Simulation summary

barium hexafluorosilicate (BaSiF$_{6}$) in Fm$\bar{3}$m | r2SCAN | electron effective mass m*: 0.63 mₑ
C$_{2}$P$_{2}$O$_{6}$S$_{2}$ in C2/c, at 6 GPa | rVV10 | mean atomic volume: 12.7 Å3/atom
C3H6N6O5 in P21/c, at 6 GPa | MACE-MPA-0+D3(BJ) (machine-learned potential) | mean atomic volume: 8.4 Å3/atom [experiment: C3H6N6O5 (P21/c) at ambient pressure: volume = 9.64 Å³/atom (173 K, diffraction)]
HfRh in P4/mmm | r2SCAN | lowest q = 0 optical phonon frequency ν$_{opt}$ (minus sign if imaginary): 142.6 cm⁻¹
Cr$_{3}$Ru in Cmcm | PBEsol (remark: doubtful) | mean atomic volume: 11.9 Å3/atom
CrSb$_{2}$O$_{6}$ in P4$_{2}$/mnm | r2SCAN | magnetic moment: 0.34 μB per atom
ScZr$_{4}$TiPb$_{4}$ in P4/m | LDA | enthalpy of formation: -0.21 eV per atom
LaPtInO$_{6}$ in P312 | optB88-vdW | D(E) averaged from about 0.2 eV below to about 0.2 eV above E$_{F}$: 0.813 states/eV per atom
Bi2OS2 in P21/c | HSE06 | density ρ: 7.521 g/cm³ | mean nearest-neighbor separation: 2.430 angstrom | a-axis lattice constant: 8.390 angstrom | cell parameter along the b axis: 7.479 angstrom | c-axis length: 7.124 angstrom | cell angle beta (conventional cell): 100.2 deg
hexagonal GdPdAl | MACE-MPA-0 (machine-learned potential) | G$_{Hill}$: 33.33 GPa | Young's modulus (Voigt–Reuss–Hill average): 87.82 GPa | C11: 114.0 GPa | C12: 47.60 GPa | C13: 73.04 GPa | C33: 112.4 GPa
moganite (silica), +0.8% biaxial strain in the (010) plane | r2SCAN | mean atomic volume: 12.9 Å3/atom [experiment: unstrained SiO2 (C2/c): volume = 12.67 Å³/atom (298 K, diffraction)]
TaNb$_{2}$MoCo$_{8}$ in P3m1, at 10 GPa | rev-vdW-DF2 (remark: doubtful) | magnetic moment: 0.00 μB per atom
B-tantalum pentoxide, -4.5% uniaxial strain along [100], other dimensions held | PBEsol | electron effective mass m*: 1.18 mₑ
AgInSn in F-43m | PET-OMat-S (machine-learned potential) | longitudinal acoustic velocity (polycrystalline average): 2.871 km/s | transverse sound velocity v$_{t}$ of the polycrystalline aggregate: 1.159 km/s | Debye temperature derived from elastic moduli: 133.1 K
Cs2KSnOF5 in I4mm | HSE12 | calculated band gap: 5.22 eV
C$_{12}$H$_{8}$N$_{2}$Te$_{4}$ in P$\bar{1}$ | HSE06+D3(BJ) | D(E) averaged from about 0.4 eV below to about 0.4 eV above E$_{F}$: 0.062 states/eV per atom
gray As in R-3m | B3PW91 | calculated band gap: 0.00 eV [experiment: As (amorphous): band gap = 1.18 eV (300 K)]
W$_{2}$MoSe$_{4}$Te$_{2}$ in P3m1, +0.75% biaxial strain in the (0001) plane | rev-vdW-DF2 | calculated E$_{g}$ (direct): 0.860 eV
MnCoPd$_{2}$Ni$_{2}$ in P2/m | PBEsol | lowest q = 0 optical phonon frequency ν$_{opt}$ (minus sign if imaginary): 68.01 cm⁻¹
Fe5Co2Ni in R3m, +3.6% biaxial strain in the (0001) plane, other dimensions held | HSE06 | calculated band gap: 0.00 eV
Pt$_{3}$Ag$_{5}$ in P4/mmm | r2SCAN | density ρ: 14.21 g/cm³ | mean nearest-neighbor separation: 2.805 angstrom | a-axis lattice constant: 2.811 angstrom | c-axis length: 16.64 angstrom | minimum distance from Pt to any other atom: 2.796 angstrom
CoAu$_{3}$ in Pm$\bar{3}$m, on the lattice of CoPt3 | EAM (force field) | longitudinal acoustic velocity (polycrystalline average): 4.313 km/s | transverse sound velocity v$_{t}$ of the polycrystalline aggregate: 1.770 km/s | Debye temperature derived from elastic moduli: 247.8 K
La$_{2}$Pd$_{3}$ZnSb$_{4}$ in P$\bar{4}$m2, on the lattice of La2Ni3ZnSb4 | SOGGA | D(E) averaged from about 0.2 eV below to about 0.2 eV above E$_{F}$: 0.318 states/eV per atom
C$_{44}$H$_{34}$N$_{2}$O$_{6}$ in P$\bar{1}$ | r²SCAN+D3(BJ) (remark: doubtful: it includes the strain energy of another functional's geometry) | enthalpy of formation: -0.20 eV per atom